Calculated properties

rhombohedral La2SF4 (R-3m) / HSE / mean atomic volume: 16.2 Å³/atom
monoclinic As2Se2S(40-1) slab (C2/m) / r2SCAN+rVV10 / E_surf: 0.27 J m⁻²
trigonal SrZn2P2 (P-3m1) / G0W0@r2SCAN / bandgap calculated with G0W0: 1.66 eV; vs expt.: band gap 1.7 eV (powder, diffuse reflectance)
La6MgSi2 (P-62m) / r²SCAN / mean atomic volume: 30.9 Å³/atom
L12 LaPd3 (Pm-3m) / r²SCAN / mean atomic volume: 18.6 Å³/atom; vs expt.: volume 18.85 Å³/atom (diffraction)
TiTa2N4 (Cmcm) / r²SCAN / formation enthalpy: -1.34 eV/atom
monoclinic ZrO2, Sr substitutional on Zr / the study of a defect (r2SCAN, against HSE06's band edges, with one trapped carrier's self-interaction removed) / ΔEf of the defect at midgap under optimal growth conditions for its formation: 1.54 eV
monoclinic PbNb2O6 (C2/m) / r²SCAN / bulk modulus: 97 GPa
orthorhombic CrMnB3(010) slab (Cmcm) / r²SCAN (remark: on (010), next to Mn) / H2O dissociated-state energy with the fragments next to each other (r2SCAN meta-GGA): -0.73 eV
NaGaTe2 (I4/mcm) / r2SCAN+rVV10 / mean atomic volume: 28.4 Å³/atom
bridgmanite (MgSiO3), (140) facet / r²SCAN / E_surf: 1.16 J m⁻²
monoclinic C5H9O2N (P21/c) / r2SCAN+rVV10 / single-particle level of the hole polaron measured from the VBM: 1.77 eV / self-trapping energy of the hole polaron: 0.731 eV
orthorhombic Hf2SnO5 (Cmmm) / r²SCAN / net magnetization: 0.00 μB/atom
orthorhombic Hg2ZnO3(110) slab (Cmc21) / r²SCAN / E_surf: 0.62 J m⁻²
Re3Co (P63/mmc) / r²SCAN / average energy of a set of vacancies: 3.18 eV
orthorhombic LaNi5Ge3 (Cmcm) / GGA-PBEsol / bulk modulus: 150 GPa
tetragonal ScGeSe (P4/nmm) / r2SCAN+rVV10 / net magnetization: 0.00 μB/atom
hexagonal CdS (P63mc) / r2SCAN+rVV10 / average electron effective mass: 0.16 m0; vs expt.: CdS (phase not stated): electron mass 0.2 m_e (isotropic)
CaLa2HfO6 (R-3) / r2SCAN+U, at the ground state's structure / estimated EC − E_5d(Ce³⁺): 0.51 eV
tetragonal Zr6Pb2O (P4/mnc) / r²SCAN / density ρ: 8.79 g cm⁻³ / energy above the convex hull of competing phases: 125 meV atom⁻¹ / cohesive energy of the solid: 5.49 eV/atom / DOS(EF): 0.56 per eV per atom
MnFe4B2P (I4/mcm) / r²SCAN / highest magnetic moment on any atom: 2.69 μ_B / magnetic polarization J: 1.67 T / abs(P(EF)): 23 % / energy change from FM to the most stable non-FM ordering: 25 meV per magnetic atom; vs expt.: MnFe4B2P (alloy, tetragonal Cr5B3 type, I4/mcm): saturation moment per atom 0.9387 μB (5 K, SQUID magnetometry)
PbIr2O6 (P-31m) / r²SCAN / {0001} Wulff area fraction: 30.8 %
HfPtGe (Pnma) / r²SCAN / crystal elongation from the Wulff construction: 1.07 / ECS flatness: 1.076 / area fraction of the dominant facet family in the Wulff shape: 32 % / mean specific surface energy of the Wulff polyhedron: 1.65 J m⁻² / energy of formation for a particle 5 nanometres in size: -0.737 eV/atom / sphericity Ψ of the equilibrium particle shape: 0.93
Ba2Cu2S3 (C2/m) / r2SCAN+rVV10 / mean atomic volume: 25.4 Å³/atom